alpha-AuSe (C2/m): theory against experiment

Volume: calculated: r2SCAN+D4 23.86 Å³/atom; optB86b-vdW 23.6 Å³/atom; r2SCAN+rVV10 23.49 Å³/atom; rev-vdW-DF2 23.68 Å³/atom; PBE+D3(BJ) 23.03 Å³/atom | lab: 23.11 Å³/atom (diffraction)